formula & symmetry & case & method & remark & result & observed \\
\hline
a-HfO₂ (6.7 OH/nm²) & - & O atom (bonded to O and 2 Hf of the surface) of adsorbed atomic O, adsorbed at an areal density of 0.84/nm² & r²SCAN ΔSCF on r²SCAN+rVV10 geometries & not checked against measurements; one small patch, and a learned potential made the glass; a bond of the surface opens & initial-state contribution to the oxygen 1s chemical shift from oxygen with 2 bonded hydrogen neighbours in H₂O vapour 0.57 eV & - \\
low quartz (silicon dioxide) & - & substitutional Be on the Si site, charge -1, spin 1/2, about C1 symmetry, nucleus: Si with 4 O at 1.61 to 1.62 Å, 4.25 Å from the atom with the most spin & r²SCAN on HSE06 geometries & the isotropic part lacks core polarization & isotropic part of the ²⁹Si hyperfine tensor -2.45 MHz; ²⁹Si anisotropic HFCC A_aniso (A∥ = A_iso + 2A_aniso) -0.40 MHz & - \\
initially bare amorphous InGaZnO4, after adsorbing 6.0 HCl per nm² & - & removal of one surface atom as H2O(g), 1.16 nm² cell & rev-vdW-DF2//r²SCAN+rVV10 & not checked against measurements; a rebuilt layer, which a real surface needn't reach; an upper bound; one patch of a glass that a learned potential made & ΔE_rem (minimum over sites found, any ligands supplied by the surface) 0.99 eV & - \\
B–N bond scission in aqueous B(OH)₂-NHSiH₃, a molecular model of SiBN, by H2O with the aid of H₃PO₄ & - & 3 added explicit waters, c(etchant) = 1 mol/L, along the associative path & ωB97M-V/C-PCM//B3LYP-D4 & this method missed its lab check; the change with temperature is unreliable & per-bond log10 TST rate (rate in s⁻¹) for 1 M etchant at T = 80 °C 0.6; per-bond log10 TST rate (rate in s⁻¹) for 1 M etchant at T = 160 °C 1.1 & - \\
reaction Cu(dmap)2* → Cu(CH3N(CH3)CH2C(CH3)O)(dmap)* + H* on Cu(111) & - & dmap: 1-dimethylamino-2-propoxide & harmonic transition-state theory on rev-vdW-DF2 & this method missed its lab check on barriers & log10(kf/s⁻¹) at 200 °C 6.4; log10(kf/s⁻¹) at 300 °C 7.6; log10(kf/s⁻¹) at 400 °C 8.5; log10 of the backward rate constant in site⁻¹ s⁻¹ at 300 °C and unit coverages 6.5; base-10 logarithm of the reactive sticking coefficient at 300 °C 0.0 & - \\
Mo & Im-3m & free-standing 1.73 nm thick (100) film, 11 atomic layers, 300 K, current along [001] & RPBE on rescaled r²SCAN geometries & not checked against measurements & ballistic conductance per unit width at E − EF = -0.2 eV 16.0 G₀/nm; ballistic conductance per unit width at E − EF = -0.1 eV 17.3 G₀/nm; ballistic conductance per unit width at E − EF = +0.1 eV 19.6 G₀/nm; ballistic conductance per unit width at E − EF = +0.2 eV 21.3 G₀/nm & - \\
step in which adsorbed CH₃CO and adsorbed O react to give adsorbed CH₂CO and adsorbed OH on Ru(0001) & - & - & harmonic transition-state theory on rev-vdW-DF2 & this method missed its lab check on barriers; the barrier may be too low, as DFT didn't follow the whole path & log10 of the forward rate constant in site⁻¹ s⁻¹ at 200 °C and unit coverages -1.9; log10 of the forward rate constant in site⁻¹ s⁻¹ at 300 °C and unit coverages 0.5; log10 of the forward rate constant in site⁻¹ s⁻¹ at 400 °C and unit coverages 2.2; log10 of the backward rate constant in site⁻¹ s⁻¹ at 300 °C and unit coverages 5.4 & - \\
diamond-cubic Ge & Fd-3m & interstitial Sn, in the lowest form on its migration path & DFT-PBEsol & a rival form or path lies close; the same calculation in r2SCAN missed its lab check & lowest principal value of the elastic dipole tensor for q = +2, EF = E_VBM (positive = expansive) 14.0 eV; middle eigenvalue of the elastic dipole tensor, charge state +2, EF at the valence band maximum (positive for lattice expansion) 15.0 eV; maximum eigenvalue of the elastic dipole tensor Pij for q = +2 and EF = E_VBM (positive = expansive) 15.2 eV & - \\
near-interface oxygen vacancy in a-Al₂O₃/a-In₃GaZn₂O₈ & - & d = 1.2 Å from interface 1 into a-Al₂O₃, local coordination 3 × Al & DFT-HSE06 & one site in one model & spin-only total magnetic moment of the supercell, charge state 0 0.00 Bohr magnetons; d(Al–Al), shortest across the vacancy in the 0 charge state 2.75 angstrom & - \\
S on O's site in free-standing monolayer SnO & - & - & DFT-HSE06 & such sites, shapes and spins missed their lab check & net spin magnetic moment (q = 0) 0.0 Bohr magnetons; d(S–Sn) to the nearest neighbour at q = 0 2.61 angstrom; Bader charge of the S atom in charge state 0 -1.07 e; net spin magnetic moment (q = -1) 1 Bohr magnetons; d(S–Sn) to the nearest neighbour at q = -1 2.60 angstrom; Bader charge of the S atom in charge state -1 -1.06 e & - \\
amorphous gallium-zinc oxide (2:1 Ga:Zn) & - & O atom (bonded to 2 Ga and 1 Zn; 3.68 Å from the defect) at an O vacancy (charge +2; the missing O was bonded to 3 Ga; nearest metals Ga at 2.2 Å, Ga at 2.2 Å, Ga at 2.8 Å, Ga at 3.3 Å and Zn at 3.4 Å) & HSE06 on r²SCAN geometries & such values missed their lab check; a learned potential made the glass; includes a lasting rearrangement of the glass & ¹⁷O quadrupole coupling constant (C_Q) 5.71 MHz & - \\
interstitial H near the interface of amorphous HfO2 on amorphous Al2O3 & - & 4.5 Å into the amorphous HfO2 from interface 2, bonded to 1 O at charge +1, bonded to 2 Hf at charge -1 & DFT-r2SCAN & one site in one model; a metastable level in HSE06; the H stays a proton, with its electrons on the stack's own atoms; not converged with the cell's size; the same calculation in HSE06 missed its lab check & Et − Ev (0/-1), a-HfO₂ 1.21 eV & - \\
Mo((CH3)3CN)2(N(CH3)2)2 adsorbed on Si-terminated tetragonal MoSi2(112) precovered with 15.7 Si per nm² & - & 1.65 nm² surface supercell & rev-vdW-DF2 & the surface itself rearranges; the layer rearranges into a lower form than its reference; the search may have missed a lower arrangement of the layer; the layer is metastable & smallest bond length between Mo of the adsorbate and Si of the surface 2.96 angstrom; smallest bond length between N of the adsorbate and Si of the surface 1.76 angstrom; d_max(C-C) within the adsorbate 1.54 angstrom; longest Mo–N bond in the adsorbed species 2.21 angstrom; longest C–N bond in the adsorbed species 1.50 angstrom & - \\
isolated Sn⁰–La⁰ atom pair & - & energies in the center-of-mass system, collision at zero impact parameter, lowest state found & scalar-relativistic CCSD(T) & not checked against measurements; less sure, as one determinant describes the pair poorly & closest-approach distance at 3 eV 2.109 angstrom; closest-approach distance at 10 eV 1.888 angstrom; closest-approach distance at 30 eV 1.623 angstrom & - \\
GaN(0001), with OH on three in four of the top Ga atoms and H2O on the rest & - & reaction O-H* + Hf(NMe2)4 → O-Hf(NMe2)3* + HNMe2 (first ligand exchange), 1.05 nm² cell & r²SCAN+rVV10 & other bonds change too; the polar slab has an unscreened field & ZPE contribution to the overall reaction energy, with reactants and products both at infinite separation 0.05 eV & - \\
gas-phase reaction TiBr(NMe2)3 → TiBr(NMe2)2 + NMe2 & - & - & ωB97M(2)//PBE0-D3(BJ) & not checked against measurements & bond dissociation enthalpy at 298 K 348.4 kJ/mol & - \\
isolated Se⁰–Os⁰ atom pair & - & lowest electronic state found, relative to the separated-atom limit & scalar-relativistic ωB97M-V & not checked against measurements & interatomic potential energy U(r) at r = 0.8 Å 527.5 eV; interatomic potential energy U(r) at r = 0.9 Å 324.2 eV; interatomic potential energy U(r) at r = 1 Å 202.6 eV & - \\
interstitial B at the coincidence interface of C54 TiSi2(001) with bcc Ta(110) & - & one solute per 1.18 nm² of interface, 6:15 commensurate surface cells, twist angle 10.7°, in-plane strains of 1.6% and 0.2% in Ta, axes chosen so that a < b < c & DFT-r2SCAN & not checked against measurements; an idealized interface, with no sites tried inside the Ta; the conductor would break within itself first & free-surface segregation energy (interstitial, bulk TiSi₂ reference, solute on the TiSi₂ fracture face, negative = binding) -0.77 eV & - \\
the gas-phase reaction PHCl2 → PCl2 + H & - & - & r²SCAN-D4//PBE0-D3(BJ) & - & bond dissociation enthalpy at 298 K 287.1 kJ/mol & - \\
bare Ir(111) & - & surface Ir atom (bonded to 9 Ir, and to O of the adsorbate; 0.1 Å above the adsorbate-free surface's top heavy atom; one of 3 alike) beside intact adsorbed O3, coverage 0.98 per nm² & r²SCAN ΔSCF on r²SCAN+rVV10 geometries & at best metastable, as a reacted form is lower & binding energy of the Ir 4f7/2 photoemission line (zero at the Fermi level, calibrated using one measured line) 60.82 eV; Ir 4f7/2 core-level shift with respect to the substrate line 0.01 eV; initial-state contribution to the substrate-referenced iridium 4f7/2 binding-energy shift -0.05 eV; screening component of the substrate-referenced iridium 4f7/2 binding-energy shift 0.06 eV & - \\
elementary step Rh(C₂H₅)(CO)₂* → Rh(CO)₂* + C₂H₅* on RhAl(110) with mixed Al/Rh termination & - & - & rev-vdW-DF2 & this method missed its lab check & intrinsic activation energy of the surface step, from the adsorbed reactant 0.66 eV & - \\
wurtzite AlN with Ga on 12.5% of the cation sites and Gd on 12.5% of the cation sites & - & stress-free, one quasi-random Al36Ga6Gd6N48 cell & DFT-HSE06 & the same calculation in r2SCAN+rVV10 missed its lab check & high-frequency dielectric constant perpendicular to the c axis 4.69; ε∞,∥ 4.81 & - \\
zinc blende gallium(III) antimonide & F-43m, cubic & substitutional Ru on the Ga site & DD-RSH-CAM & - & Ru–Sb nearest-neighbour bond length for charge +1 2.53 angstrom; Ru displacement from the ideal lattice site, charge state +1 0.14 angstrom; Ru–Sb nearest-neighbour bond length for charge 0 2.54 angstrom; Ru displacement from the ideal lattice site, charge state 0 0.03 angstrom; Ru–Sb nearest-neighbour bond length for charge -1 2.50 angstrom; Ru displacement from the ideal lattice site, charge state -1 0.31 angstrom & - \\
gaseous In(OAc)2 & - & name: bis(acetato)indium & ωB97M-V//ωB97X-D3(BJ) & not checked against measurements & vertical ionisation energy (VIE) 8.17 eV; adiabatic ionization potential 6.88 eV; vertical electron affinity 1.78 eV; AEA 2.61 eV; vertical detachment energy of the anion 3.41 eV & - \\
gaseous CoO(OH)⁺ & - & quartet, cation of: hydroxooxocobalt & ωB97X-D3(BJ) & a ground state's spin is unsure & Co Hirshfeld charge 0.97 e; Hirshfeld partial charge on the terminal oxygen bound to the central cobalt -0.06 e; hydroxo ligand Hirshfeld charge q(OH) 0.08 e; Hirshfeld Nα − Nβ for the Co atom 2.94; Hirshfeld atomic spin population of the lone oxygen atom on the central cobalt -0.49; Hirshfeld spin population on the hydroxo ligand 0.55 & - \\
wolfram (W) & Im-3m, cubic & Sc on W's site at the 1/2⟨111⟩ edge dislocation, slip vector 1/2⟨111⟩ on (110), line sense along ⟨112⟩, one defect per 7.7 Å of dislocation length & DFT-PBEsol & - & shortest interatomic distance to Sc at the core 2.77 angstrom; Löwdin atomic charge of Sc at the dislocation core 0.27 e; distance of the lowest-energy site from the dislocation core centre 1.7 angstrom; excess Voronoi volume of its most stable site in the clean dislocation core 16.7 % & - \\
SiCl4 adsorbed on Si(100)-(2×1), with one Br on each dimer atom & - & coverage 0.85 per nm², intact & RPA@PBEsol//r²SCAN+rVV10 & not checked against measurements & adsorption energy (negative if bound) -0.25 eV & - \\
gas-phase reaction GeCp2 + H2O → GeCp(OH) + CpH & - & - & CCSD(T)//PBE0-D3(BJ) & not checked against measurements & 298 K reaction enthalpy 0.0 kJ/mol & - \\
GaAl7N8 & Cm & In on Al's site, an ordered alloy, on the 2a site with 4 N neighbours at a mean 1.90 Å & DFT-r2SCAN & - & In–N nearest-neighbour bond length for charge 0 2.08 angstrom; In displacement from the ideal lattice site, charge state 0 0.00 angstrom & - \\
the gas-phase reaction Y(iBu)3 → Y(iBu)2 + iBu & - & - & PBE0-D3(BJ) & - & d_reactant(Y-C), leaving ligand 2.353 angstrom; summed Wiberg-Mayer bond order to the departing ligand 0.71; compliance-based force constant of the bond that breaks 143 N/m; q_Bader(leaving ligand) in the reactant -0.65 e; unrelaxed electronic dissociation energy 321 kJ/mol & - \\
Li2RhAl & F-43m & - & RPBE & - & unit-cell parameter a 6.057 angstrom & a = 6.011 Å (diffraction) \\
amorphous mixed oxide of indium, gallium and zinc in the atomic proportions 1:3:2 & - & Ga atom (neighbours O at 1.83, 1.84, 1.90 and 1.91 Å; nearest metal Zn at 2.97 Å; 2.79 Å from the defect) at interstitial H (charge 0; as H on metal; nearest metals Zn at 1.8 Å, Ga at 1.9 Å, Ga at 2.8 Å, Ga at 2.8 Å and Zn at 3.1 Å) & HSE06 on r²SCAN geometries & a learned potential made the glass; this form is never the stable one in HSE06 & s-projected atomic spin population (PAW sphere) -0.002 electrons; p-projected spin density integrated over the atomic PAW sphere -0.003 electrons; net spin of d character in the atom's projector augmented-wave sphere 0.000 electrons & - \\